Ga6NP3As2 in Pm; DFT (r2SCAN); lattice constant a: 6.582 Å; lattice constant b: 3.806 Å; lattice constant c: 9.287 Å; density: 4.819 g/cm³; mean distance to the nearest neighbour: 2.239 Å; β of the conventional cell: 90.31 °
tetragonal ThCo$_9$Si$_2$ in I4$_1$/amd, tetragonal; DFT (PBEsol); lattice constant a: 9.595 Å; lattice constant c: 6.194 Å
orthorhombic indium sulphide in Pbam, orthorhombic, substitutional phosphorus on the sulfur site (site 2 of 3), 1 in 24; r2SCAN+D3(BJ); lattice constant a: 9.447 Å; lattice constant b: 13.24 Å; lattice constant c: 3.817 Å; mean distance from the doped site to its 3 nearest neighbours: 2.536 Å; change in volume per atom: -0.305 %
orthorhombic CoPt$_5$Ni$_6$ in Immm, orthorhombic; DFT (r2SCAN); lattice constant a: 3.761 Å; lattice constant b: 7.204 Å; lattice constant c: 11.30 Å; density: 15.04 g/cm³; mean distance to the nearest neighbour: 2.565 Å; shortest distance between two atoms: 2.527 Å
hexagonal YAuSi in P6$_3$mc, hexagonal; DFT (r2SCAN); lattice constant a: 4.253 Å; lattice constant c: 7.915 Å [experiment: a = 4.288 Å (single crystal, single-crystal diffractometry)]
orthorhombic BeGePAs in I2$_1$2$_1$2$_1$, orthorhombic; DFT (r2SCAN); lattice constant a: 5.284 Å; lattice constant b: 5.298 Å; lattice constant c: 10.63 Å
monoclinic Y4SiSbTe2 in P2/m, monoclinic; DFT (r2SCAN); lattice constant a: 7.494 Å; lattice constant b: 4.301 Å; lattice constant c: 7.537 Å; β of the conventional cell: 109.2 °
tetragonal CeNiB$_4$ in I4/mmm, tetragonal; DFT (PBEsol); lattice constant a: 7.544 Å; lattice constant c: 8.530 Å [experiment: a = 7.626, c = 8.6 Å (298 K)]
triclinic CuPtF$_6$ in P$\bar{1}$, triclinic, substitutional chromium on the copper site (site 1 of 2), 1 in 6; DFT (r2SCAN); lattice constant a: 4.979 Å; lattice constant b: 4.944 Å; lattice constant c: 9.629 Å; mean distance from the doped site to its 6 nearest neighbours: 1.916 Å; change in volume per atom: 1.173 %
monoclinic Hf$_2$TiSe$_4$Te$_2$ in Cm, monoclinic; r2SCAN+D3(BJ); lattice constant a: 19.53 Å; lattice constant b: 3.751 Å; lattice constant c: 6.434 Å; density: 6.876 g/cm³; mean distance to the nearest neighbour: 2.654 Å; β of the conventional cell: 90.24 °
cubic V$_3$Fe in Pm$\bar{3}$n, cubic, substitutional nickel on the iron site, 1 in 8; DFT (r2SCAN); lattice constant a: 4.618 Å; mean distance from the doped site to its 12 nearest neighbours: 2.603 Å; change in volume per atom: 0.201 %
Ge7Si7C2 in P1, N substituting for C (next to 4 Si), 1 in 4; DFT (r2SCAN); lattice constant a: 3.811 Å; lattice constant b: 6.404 Å; lattice constant c: 12.21 Å; mean distance from the doped site to its 4 nearest neighbours: 2.113 Å; change in volume per atom: -0.300 %
PbSnTe2 in R-3m; DFT (r2SCAN); lattice constant a: 4.561 Å; lattice constant c: 44.77 Å; density: 7.177 g/cm³; mean distance to the nearest neighbour: 3.217 Å; shortest distance between two atoms: 3.192 Å
monoclinic InCu$_7$O$_4$ in C2/m, monoclinic, substitutional nitrogen on the oxygen site (3-fold site), 12.5% N; DFT (r2SCAN); lattice constant a: 6.631 Å; lattice constant b: 5.812 Å; lattice constant c: 8.813 Å; mean distance from the doped site to its 3 nearest neighbours: 1.819 Å; change in volume per atom: -2.070 %
tetragonal ordered MgIn$_{0.5}$Ga$_{0.5}$ in P4/mmm, tetragonal; DFT (r2SCAN) (remark: doubtful: the k-mesh, or the interpolation on it, may be too coarse); lattice constant a: 3.166 Å; lattice constant c: 8.235 Å
rhombohedral Ca$_2$Mg$_3$Ga in R$\bar{3}$m, rhombohedral; DFT (r2SCAN); lattice constant a: 6.009 Å; lattice constant c: 14.79 Å
tetragonal Co$_2$ZrSi$_2$ in I4/mmm, tetragonal, substitutional germanium on the silicon site, 1 in 10; DFT (r2SCAN); lattice constant a: 3.726 Å; lattice constant c: 9.642 Å; mean distance from the doped site to its 5 nearest neighbours: 2.309 Å; change in volume per atom: 0.793 %
orthorhombic MgCu$_2$SiSe$_4$ in Pmn2$_1$, orthorhombic, substitutional carbon on the silicon site, 1 in 4; hybrid DFT (HSE06); lattice constant a: 7.918 Å; lattice constant b: 6.753 Å; lattice constant c: 6.472 Å; mean distance from the doped site to its 4 nearest neighbours: 2.010 Å; change in volume per atom: -3.017 %
orthorhombic Pt$_2$PdGe in Fmmm, orthorhombic, substitutional silver on the platinum site (13-fold site), 1 in 16; DFT (r2SCAN); lattice constant a: 7.698 Å; lattice constant b: 7.772 Å; lattice constant c: 8.109 Å; mean distance from the doped site to its 13 nearest neighbours: 2.849 Å; change in volume per atom: 0.415 %
tetragonal NbCrN in P4/nmm, tetragonal, substitutional tungsten on the niobium site, 1 in 8; DFT (r2SCAN); lattice constant a: 2.998 Å; lattice constant c: 7.354 Å; mean distance from the doped site to its 5 nearest neighbours: 2.162 Å; change in volume per atom: -0.596 %
wolframite indium tantalate in P2/c, monoclinic, substitutional zinc on the indium site, 25% Zn; DFT (r2SCAN); lattice constant a: 4.801 Å; lattice constant b: 5.796 Å; lattice constant c: 5.138 Å; mean distance from the doped site to its 6 nearest neighbours: 2.118 Å; change in volume per atom: -1.483 %
post-perovskite magnesium metagermanate, substitutional gold on the magnesium site, 1 in 6; DFT (r2SCAN); lattice constant a: 2.825 Å; lattice constant b: 9.508 Å; lattice constant c: 7.054 Å; mean distance from the doped site to its 8 nearest neighbours: 2.364 Å; change in volume per atom: 4.207 %
orthorhombic sodium gallate in Pna2$_1$, orthorhombic; hybrid DFT (HSE06); lattice constant a: 5.565 Å; lattice constant b: 7.138 Å; lattice constant c: 5.329 Å; density: 3.913 g/cm³; mean distance to the nearest neighbour: 1.955 Å; shortest distance between two atoms: 1.839 Å [experiment: a = 5.498, b = 7.206, c = 5.298 Å (diffraction, on the paper's own axes), density 3.91 g/cm³ (β-NaFeO2 type)]
Y8Ge3TeSe4 in R-3m; DFT (r2SCAN); lattice constant a: 8.330 Å; lattice constant c: 20.35 Å
trigonal HfZr$_4$TiN$_6$ in P3m1, trigonal, substitutional molybdenum on the zirconium site (site 1 of 4), 1 in 16; DFT (r2SCAN); lattice constant a: 3.194 Å; lattice constant c: 15.61 Å; mean distance from the doped site to its 6 nearest neighbours: 2.289 Å; change in volume per atom: -0.692 %
rhombohedral Mg$_2$AlBiO$_6$ in R3, rhombohedral; DFT (r2SCAN); lattice constant a: 5.159 Å; lattice constant c: 13.78 Å
tetragonal HfZr$_4$N$_4$ in I4/m, tetragonal, substitutional tantalum on the hafnium site, 1 in 4; DFT (r2SCAN); lattice constant a: 7.148 Å; lattice constant c: 4.662 Å; mean distance from the doped site to its 4 nearest neighbours: 2.226 Å; change in volume per atom: -0.757 %
tetragonal Cu$_2$TlInS$_4$ in I$\bar{4}$, tetragonal; DFT (r2SCAN); lattice constant a: 5.573 Å; lattice constant c: 11.20 Å
hexagonal La$_3$IrIn$_3$Sn$_2$ in P$\bar{6}$2m, hexagonal, substitutional yttrium on the lanthanum site, 11.1% Y; DFT (r2SCAN); lattice constant a: 7.757 Å; lattice constant c: 4.587 Å; mean distance from the doped site to its 11 nearest neighbours: 3.397 Å; change in volume per atom: -1.123 %
orthorhombic Nb$_5$Ge$_3$ in Fmmm, orthorhombic, substitutional beryllium on the germanium site (10-fold site), 1 in 12; DFT (r2SCAN); lattice constant a: 9.434 Å; lattice constant b: 9.435 Å; lattice constant c: 12.01 Å; mean distance from the doped site to its 10 nearest neighbours: 2.764 Å; change in volume per atom: -0.593 %
tetragonal La$_8$PtGe$_5$ in I$\bar{4}$, tetragonal, substitutional antimony on the germanium site (site 2 of 2), 1 in 10; DFT (r2SCAN); lattice constant a: 9.291 Å; lattice constant c: 9.576 Å; mean distance from the doped site to its 8 nearest neighbours: 3.334 Å; change in volume per atom: 0.991 %
orthorhombic In$_3$As$_2$Sb in Cmc2$_1$, orthorhombic, substitutional lead on the indium site (site 3 of 3), 4.17% Pb; DFT (r2SCAN); lattice constant a: 4.436 Å; lattice constant b: 23.02 Å; lattice constant c: 7.270 Å; change in volume per atom: 0.960 %